- Li$_3$NbO$_4$ [Pnma, orthorhombic]: DFT-HSE06 mean atomic volume 11.6 A^3/atom [observed: Li3NbO4 (C2/m): volume = 9.39 Å³/atom (20 K, diffraction)]
- SrPa$_2$O$_6$ [Cmmm, orthorhombic]: DFT-r2SCAN magnetic moment 0.00 μB per atom